In experiments on Ga4PAs3 (alloy, F-43m), the band gap is 1.72 eV (film, photoluminescence). orthorhombic Ga<sub>4</sub>PAs<sub>3</sub> (Amm2, orthorhombic) (cell parameters taken from Al<sub>4</sub>PAs<sub>3</sub>) was studied in LDA, where its theoretical E<sub>g</sub>^dir equals 0.681 eV.
In experiments on unstrained LiNbO3 (R3c), the smallest direct gap is 3.9 eV (single crystal, 298 K, direct transition). Within HSE06@PBE, tetragonal LiNbO<sub>3</sub> (P4mm, tetragonal) (shear strain of +1.12% between the [001] and [110] directions) is found to have a theoretical E<sub>g</sub>^dir of 4.610 eV.
Within LDA+U, Mg2CdPbO4 (P4mm) is found to have a theoretical E<sub>g</sub>^dir of 0.927 eV.
As measured, unstrained Al2S3 (P61) has a band gap of 4.1 eV. monoclinic Al<sub>2</sub>S<sub>3</sub> (Cc, monoclinic) ((001) in-plane biaxial strain of -4.5%) was studied in GW (G0W0 from PBE), where its theoretical E<sub>g</sub>^dir equals 4.146 eV.
Within HSE06@PBE, monoclinic InGa<sub>7</sub>Se<sub>4</sub>S<sub>4</sub> (Cm, monoclinic) (-1% axial strain in the [010] direction) is found to have a theoretical E<sub>g</sub>^dir of 1.927 eV.
trigonal MgZnSSe (P3m1, trigonal) was studied in PBE, where its theoretical E<sub>g</sub>^dir equals 1.656 eV.
orthorhombic K<sub>4</sub>ZnP<sub>2</sub> (C222<sub>1</sub>, orthorhombic) ((001) in-plane biaxial strain of +3%) was studied in TPSS, where its theoretical E<sub>g</sub>^dir equals 1.231 eV.
Within LDA+U, tetragonal CdZnO<sub>2</sub> (P-4m2, tetragonal) ((001)-plane biaxial strain: +2.4%, cell clamped out of plane) (remark: doubtful: the gap is so narrow that the bands may be crossed or inverted) is found to have a theoretical E<sub>g</sub>^dir of 0.030 eV.
cubic Cd<sub>2</sub>Ta<sub>2</sub>O<sub>7</sub> (Fd-3m, cubic) was studied in r²SCAN0, where its theoretical E<sub>g</sub>^dir equals 5.128 eV.
As measured, unstrained TiO2 (anatase, I41/amd) has a smallest direct gap of 3.5 eV. Within GW (G0W0 from PBE), anatase (TiO<sub>2</sub>) ((001) in-plane biaxial strain of +1%) is found to have a theoretical E<sub>g</sub>^dir of 3.890 eV.
Within GFN1-xTB (tight binding), trigonal HfZr<sub>3</sub>Se<sub>8</sub> (P-3m1, trigonal) ((0001) in-plane biaxial strain of +0.8%) (remark: doubtful: it relaxed to a cell whose proportions differ from the given one's by over 8%) is found to have a theoretical E<sub>g</sub>^dir of 0.029 eV.
Measurements on Si3N4 (Fd-3m) at ambient pressure find a band gap of 4.85 eV (powder, soft X-ray emission and absorption). γ-Si<sub>3</sub>N<sub>4</sub> (under 20 GPa) was studied in HSE06, where its theoretical E<sub>g</sub>^dir equals 4.966 eV.
tetragonal Ba<sub>2</sub>SnTiO<sub>6</sub> (P4/mmm, tetragonal) was studied in PBEsol, where its theoretical E<sub>g</sub>^dir equals 1.892 eV.
Measurements on unstrained CdS (cubic, F-43m) find a band gap of 2.5 eV (direct). zinc-blende CdS (F-43m) (+3% biaxial strain in the (111) plane) was studied in HSE06@PBE, where its theoretical E<sub>g</sub>^dir equals 1.668 eV.
In experiments on unstrained ZnTe (F-43m), the band gap is 2.26 eV (298 K). Within HSE06@PBE, ZnTe ((001) in-plane biaxial strain of +1%) is found to have a theoretical E<sub>g</sub>^dir of 1.818 eV.
Within HSE06@PBE, tetragonal Ge<sub>3</sub>ZrO<sub>8</sub> (P-4m2, tetragonal) is found to have a theoretical E<sub>g</sub>^dir of 3.098 eV.